DFT results

Calculations on Li2Ti3Pt2AuIn3 [I-4m2] with HSEsol, of the electrons alone, at long wavelengths yield a birefringence of 0.042 and a refractive index of 4.373. With r2SCAN+rVV10, we obtain for the (01-12) surface of KNaSn2Cl6 [R3] a surface energy of 0.16 J/m2. Calculations on HfCsO2F [P4/mmm, #123] with HSE yield a theoretical least direct gap of 4.82 eV and a theoretical band gap with spin-orbit coupling of 4.20 eV. Calculations on AlSb (aluminum antimonide) with HSE06+D3 yield a static dielectric constant of 10.9. In the lab, it shows a static permittivity of 12.04.